Calculated properties

CuAu-ordered GaAlAs2 (P-4m2), +1.6% uniaxial strain along [001] | r2SCAN | electron band mass 0.16 m_e
Ta3NbRu4Sb4 (P-43m) | PET-OMAD-S (machine-learned potential) | compression modulus 185 GPa
wurtzite InSb, relaxed from Cmc2_1 | PBEsol | cell volume per atom 34.7 A^3/atom; vs experiment: InSb (F-43m): volume = 33.85 Å³/atom (diffraction)
trigonal GeSSe (No. 156), -1.5% axial strain along [0001] at fixed cross-section | HSE06 | calculated lowest direct bandgap 1.460 eV